First-principles data

When CO2 [I-42d] is calculated with r2SCAN meta-GGA, the computed smallest valence-to-conduction band separation at the same k-point is 8.97 eV.
We ran r2SCAN+rVV10 on AlNaS2 [I-42d, No. 122] and found that its theoretical density is 2.14 g/cc and its cohesion energy is 4.17 eV atom⁻¹.
When MnZrAs [P-62m, No. 189] is calculated with r2SCAN meta-GGA, the average volume per atom is 16.7 Å^3/atom.
When Al2GeSe4 [P1, No. 1] is calculated with r2SCAN+rVV10, the average volume per atom is 25.8 Å^3/atom.
We ran scattering in proportion to the density of states in r2SCAN on MgCa26O27 [Fm-3m, No. 225] (temperature: 300, doping: 20) and found that its Seebeck coefficient α with DOS-proportional scattering at an n-type carrier density of 10²⁰ cm⁻³ and 300 K is -115 uV/K and its Seebeck coefficient at 300 K and a hole concentration of 10²⁰ cm⁻³ (scattering rate proportional to the DOS) is 208 uV/K.
We ran our DFT code (r2SCAN) on a 4H-SiC crystal grown in hydrogen (10^−1 bar, 1700 °C, anion share 1) with Al incorporated at 10^18.3 cm⁻³ and then heat-treated at 1200 °C (remark: hydrogen from H2 or its compound with the anion, whichever gives it the lower chemical potential; in holes, at the solubility limit) and found that its log₁₀ of the upper limit on doping in cm⁻³ is 19.73.
When BAs, doped with 10^19.2 cm⁻³ Be, grown at 900 °C with anion share 0.5 is calculated with HSE (25% exact exchange, 33% in cubic BN) defect energies in mass action, the log10 of the free hole concentration p in cm⁻³ is 19.20 and the supersaturation of the dopant is 0.0831 eV.
We ran r2SCAN meta-GGA on TaBa3NaO6 [R-3c, No. 167] and found that its depth of the hole polaron level is 1.92 eV and its EST (hole) is 0.68 eV.
When LiOsP [P4/nmm] is calculated with r2SCAN+rVV10, the formation energy from the elements is -0.51 eV atom⁻¹.
When (⅓ ML Cl + ⅓ ML H + ⅓ ML I)/Si(111) at strain ε = −2.5% is calculated with GGA-PBEsol (remark: counted from the hydrogen-terminated face), the change in surface stress is -0.221 N/m.
We ran r2SCAN meta-GGA on the (11-1) face of ThAcB2C2 [C2/m, No. 12] and found that its work function φ is 2.04 eV.
We ran Quantum ESPRESSO (PBE, equivalent core) on the H2N–Si–CH2–Si–CH3 surface dimer under +2% strain and found that its 2p core-level shift (CLS) of the left silicon atom is 0.75 eV and its right-atom Si 2p BE shift is 0.59 eV.
When Ga4Ba [I4/mmm, No. 139] is calculated with GGA-PBE, the net magnetization is 0.00 μB per atom.
When MgBa3Se2S3 [P6_3/mcm, No. 193] is calculated with r2SCAN+rVV10, the formation energy from the elements is -1.96 eV atom⁻¹.
When LuCsO2 [P6_3/mmc, No. 194] is calculated with r2SCAN+rVV10, the average volume per atom is 17.4 Å^3/atom.
We ran r2SCAN meta-GGA on Ir2ZrMgSb2 [I-42d, No. 122] and found that its average volume per atom is 20.8 Å^3/atom.
When α-V2Pb3O8 is calculated with r2SCAN meta-GGA, the theoretical density is 7.11 g/cc, the E_compound − E_competing phases is -4 meV/atom and the cohesion energy is 5.19 eV atom⁻¹.
We ran VASP (PBE+U) on the lithium–sulfur complex in 10 nm thick Ga17In19N36 and found that its trap energy ET − EV is 0.8431 eV, its Eb (electron capture) is 0.0389 eV and its log10(τ_SRH) is -9.84 s.
We ran r2SCAN meta-GGA on the (311) surface of HfZr2 [Cmcm] and found that its work function φ is 3.82 eV.
When β-HfB2O5 is calculated with r2SCAN meta-GGA, the EST (hole) is 0.72 eV and the depth of the hole polaron level is 1.92 eV.
We ran r2SCAN meta-GGA on the (110) face of Rh7Ba3B6 [F222, No. 22] and found that its specific surface energy is 1.17 J m⁻².
We ran GGA-PBEsol on ThBa2O4 [Pbam, No. 55] and found that its computed band gap Eg is 3.10 eV.
When YNiSb [F-43m] is calculated with r2SCAN meta-GGA, the formation energy from the elements is -0.99 eV atom⁻¹.
When Yb3Si5 [P-62m] is calculated with r2SCAN+rVV10, the formation energy from the elements is -0.63 eV atom⁻¹. Experiment gives it a formation enthalpy of -330 kJ/mol (298 K, Knudsen effusion mass spectrometry and weight loss).